Simulation summary

Task: estimate the PBEsol result for BAl5N5P in P3m1, no. 156 (+2.4% [0001] uniaxial strain, lateral dimensions fixed).
Answer: calculated minimum direct energy gap 1.327 eV

Q: What does PBE give for LiCoOS in R3m, no. 160 (at 8 GPa)?
A: The calculated minimum direct energy gap is 0.871 eV.

Q: What does HSE06@PBE give for a free-standing 2D crystal of GeSe (+0.8% in-plane biaxial strain)?
A: The calculated minimum direct energy gap is 1.333 eV.

Task: estimate the HSE06 result for a sheet of CdF2 (+3% biaxial strain in its plane).
Answer: calculated minimum direct energy gap 5.830 eV

Q: What does HSE06@PBE give for Rb4Si2GeCS2 in Cm (+2.4% uniaxial strain along [100])?
A: The calculated minimum direct energy gap is 1.696 eV.

Task: estimate the rev-vdW-DF2 result for Ba2YNbO6 in Fm-3m (-2% biaxial strain in the (111) plane).
Answer: calculated minimum direct energy gap 2.862 eV
Measurements on unstrained Ba2YNbO6 (Fm-3m) find a band gap of 3.8 eV (powder, diffuse reflectance).

Q: What does PBEsol give for SrSnTi2O6 in P4/mmm, no. 123 (at 4 GPa)?
A: The calculated minimum direct energy gap is 1.592 eV.

Q: What does PBE give for HfSnO4 in Pmc2_1, no. 26 (same cell size and shape as HfTiO4)?
A: The calculated minimum direct energy gap is 2.975 eV.

Q: What does HSE06@PBE give for GeSi3O8 in C2, no. 5 (+2% equibiaxial strain in (100), other strain components zero)?
A: The calculated minimum direct energy gap is 6.907 eV.

Task: estimate the HSE06 result for SiGe7 in P-43m, no. 215 (+2% equibiaxial strain in (110), other strain components zero) (remark: doubtful: the step to a band edge, which was taken from another method's bands, may not hold here).
Answer: calculated minimum direct energy gap 0.452 eV

Task: estimate the PBEsol result for Y2LuScO6 in P-6m2, no. 187.
Answer: calculated minimum direct energy gap 3.216 eV

Q: What does PBE+D4 give for a free-standing 2D crystal of ZnHgBr4?
A: The calculated minimum direct energy gap is 2.064 eV.

Q: What does LDA give for SnBi4Te7 in P-3m1, no. 164 (+1.5% equibiaxial strain in (0001), other strain components zero)?
A: The calculated minimum direct energy gap is 0.191 eV.

Q: What does r2SCAN give for ice VIII (H2O) ((001) plane strained biaxially by +0.5%)?
A: The calculated minimum direct energy gap is 6.159 eV.
In the lab, unstrained H2O (ice, P63/mmc) shows an optical gap of 7.4 eV (ultraviolet absorption edge).

Q: What does PBE0@PBE give for SnSSe in P-3m1 (-2.4% biaxial strain in the (0001) plane, other dimensions held)?
A: The calculated minimum direct energy gap is 2.491 eV.

Q: What does PBEsol give for a free-standing 2D crystal of GeSSe (+2% in-plane biaxial strain)?
A: The calculated minimum direct energy gap is 0.697 eV.